Computed values

formula & symmetry & case & theory & result & experiment \\
\hline
KCaI$_3$ (potassium calcium iodide) & Cmcm, no. 63 & - & DD-r2SCANH with spin-orbit coupling & theoretical VBM–CBM gap 5.56 eV & - \\
LaAgTiO$_4$ & P4/nmm, no. 129 & - & r2SCAN & D$_{calc}$ 6.37 g cm⁻³; signed distance to the hull of all other phases (positive above) 83 meV per atom; cohesion energy 6.07 eV per atom & - \\
Ba$_2$NbSbO$_6$ & R3, no. 146 & - & r2SCAN & D$_{calc}$ 5.92 g cm⁻³; signed distance to the hull of all other phases (positive above) 105 meV per atom; cohesion energy 5.69 eV per atom & - \\
YCI & C2/m, no. 12 & wavelength: 633, thickness: 10 & PBEsol & minimum plasma energy over polarizations 0.50 eV; photon-energy span of the optically clear window above the lowest-lying plasmon mode 0.42 eV; reflectance (633 nm) 28 %; localized surface plasmon resonance quality factor −ε$_1$/ε$_2$ at 633 nm 0.00; CIELAB lightness 52; a* 11 & - \\
SrTm$_2$UO$_7$ & Cmcm, no. 63 & - & r2SCAN & G-modulus 70 GPa & - \\
Ca$_2$PdPt & Fm$\bar{3}$m, no. 225 & - & PBEsol & e-ph-limited resistivity at 300 K, minimised over current direction 9.53 micro-ohm cm; ρ$_{max}$/ρ$_{min}$ over crystal directions 1.00; electron-phonon resistivity at 77 K in the Ziman approximation 1.98 micro-ohm cm; temperature coefficient of the phonon-limited resistivity at 300 K 0.35 % per K; Drude relaxation time at 300 K 40.7 fs; ħω_p (PBEsol) 3.55 eV & - \\
YRuAsO & P4/nmm, no. 129 & wavelength: 633, thickness: 10 & PBEsol & C*$_{ab}$ 10; integrated solar absorptance A$_{sol}$ of an optically flat surface 58 %; visible light transmittance of a 10 nm thick film 23 %; bandwidth of hyperbolic dispersion 0.30 eV & - \\
BaTeO$_3$ (barium tellurite) & C2/c, no. 15 & - & r2SCAN & D$_{calc}$ 5.50 g cm⁻³; cohesion energy 4.66 eV per atom & - \\
Bi$_2$Te & P$\bar{3}$m1, no. 164 & - & r2SCAN & integrated solar absorptance A$_{sol}$ of an optically flat surface 6 %; localized surface plasmon resonance quality factor −ε$_1$/ε$_2$ at 250 nm 1.76; reflectance (250 nm) 61 %; T$_{vis}$ (daylight, 10 nm thick film) 33 %; difference in %R between polarizations (λ = 250 nm) 3 points & - \\
SrZnPF & P4/nmm & - & HSE06 & net magnetic moment μ 0.00 μ_B/atom & - \\
ThRu$_4$Sb$_{12}$ & Im$\bar{3}$, no. 204 & - & PBEsol & fully quasi-harmonic average linear thermal expansivity at 300 K using the PBEsol functional 9.2 ×10⁻⁶ K⁻¹; fraction of the positive thermal expansion canceled by negative-Grüneisen modes at 300 K (PBEsol) 0.0 % & - \\
CsAuZn$_2$ & R$\bar{3}$m, no. 166 & - & PBEsol & e-ph-limited resistivity at 300 K, minimised over current direction 16.48 micro-ohm cm; ρ$_{max}$/ρ$_{min}$ over crystal directions 12.02; electron-phonon resistivity at 77 K in the Ziman approximation 5.39 micro-ohm cm; temperature coefficient of the phonon-limited resistivity at 300 K 0.34 % per K; Drude relaxation time at 300 K 8.8 fs; ħω_p (PBEsol) 4.84 eV & - \\
ordered LaIn$_{0.25}$Al$_{0.75}$ & Amm2, no. 38 & - & PBE & mean atomic volume 27.6 Å³ per atom & - \\
rock-salt ThN & Fm-3m & - & PBE & mean atomic volume 17.3 Å³ per atom & volume = 17.07 Å³/atom (diffraction) \\
Li$_4$Ru & I4/m, no. 87 & - & r2SCAN & D$_{calc}$ 3.00 g cm⁻³; cohesion energy 2.18 eV per atom; N(E$_F$) 0.448 per eV per atom & - \\
GaSe (gallium selenide) & C2/m, no. 12 & - & r2SCAN+rVV10 & highest hole effective mass in any crystal direction 4.80 m_e; splitting between the top two valence bands at the VBM 0.26 eV; smallest vertical gap to the next band up among states near the conduction band edge 0.42 eV; closest approach in energy of the top valence band to the next lower band around the VBM 0.09 eV; average in-plane m$_h$* 1.48 m_e & GaSe (phase not stated): hole mass = 0.5 m_e (density-of-states, approximate value, p-type, Hall constant) \\
Tc2BH & Cmcm & - & r2SCAN & D$_{calc}$ 9.57 g cm⁻³; cohesion energy 5.40 eV per atom; N(E$_F$) 0.534 per eV per atom & - \\
Fr$_2$Pb$_2$O$_3$ & I2$_1$3, no. 199 & - & r2SCAN+rVV10 & E$_f$ -1.38 eV per atom & - \\
HfTaMo & I4mm & - & r2SCAN & mean atomic volume 18.4 Å³ per atom & - \\
β-vanadyl phosphate & - & - & DD-r2SCANH & DD-r²SCANH direct–fundamental gap difference E$_g$,dir − E$_g$ 0.07 eV & - \\
PbLaAlS4 & P21 & wavelength: 1550 & crystal optics for second-harmonic generation (r2SCAN's bands, shifted to HSE06's gap) & SHG walk-off angle (best PM direction, 1550 nm fundamental) 1.1 degrees; birefringence Δn at 1550 nm 0.075; short-wavelength phase-matching limit of the SHG output 712 nm & - \\
KZnVO$_4$ & Cc, no. 9 & - & r2SCAN & theoretical VBM–CBM gap 3.82 eV & - \\
CsBaLaF6 & I4mm & - & r2SCAN & high-frequency dielectric constant ε$_∞$ 2.32; lowest optical phonon frequency 53 cm^-1; maximum vibrational wavenumber 375 cm^-1 & - \\
LaOsI & P$\bar{3}$m1, no. 164 & - & r2SCAN+rVV10 & theoretical VBM–CBM gap 0.00 eV & - \\
Ag$_2$Se (silver selenide) & P4/nmm, no. 129 & - & a calculation of effective masses (r2SCAN on HSE06's structure, without spin-orbit coupling) & avg. m$_h$* 0.66 m_e; conduction-band density of states effective mass 0.31 m_e; lightest principal electron mass 0.18 m_e; m*$_e$ along the heaviest axis 1.07 m_e; energy separation to the next conduction band at the CBM 0.68 eV; valence-band DOS effective mass 1.12 m_e & Ag2Se (P212121): hole mass = 0.54 m_e, electron mass = 0.1 m_e (in equilibrium with selenium) \\
InSn$_2$Cl$_5$ & P2$_1$/c, no. 14 & - & r2SCAN+rVV10 with independent particles and HSE06's gap, at 589 nm & optical birefringence at λ = 589 nm (provided ħω is below the direct bandgap) 0.073; sub-direct-gap refractive index n(589 nm) 2.36 & - \\
ordered Na$_{0.5}$Li$_{1.5}$Bi & P6$_3$/mmc, no. 194 & - & r2SCAN & D$_{calc}$ 5.48 g cm⁻³; signed distance to the hull of all other phases (positive above) 47 meV per atom; cohesion energy 2.23 eV per atom; N(E$_F$) 0.20 per eV per atom & - \\
Rb4Sr2Sb2O & I4/mmm & - & r2SCAN+rVV10 & lowest optical phonon frequency at Γ 48 cm^-1; frequency of the highest optical mode at the Γ point (LO–TO splitting included) 371 cm^-1; average frequency ω$_{avg}$ of the polar lattice vibrations 53 cm^-1 & - \\
Rb$_2$TeI$_2$Cl$_4$ & C2/m, no. 12 & - & r2SCAN+rVV10 & mean atomic volume 33.7 Å³ per atom & - \\
Ba3SrO4 & Pmmm & - & r2SCAN & E$_f$ -2.79 eV per atom & - \\
SbPoI & P3m1, no. 156 & - & HSE06+D3 & net magnetic moment μ 0.00 μ_B/atom & - \\
CsBiMo$_2$O$_8$ (cesium bismuth molybdate) & P$\bar{3}$m1, no. 164 & - & r2SCAN & net magnetic moment μ 0.00 μ_B/atom & - \\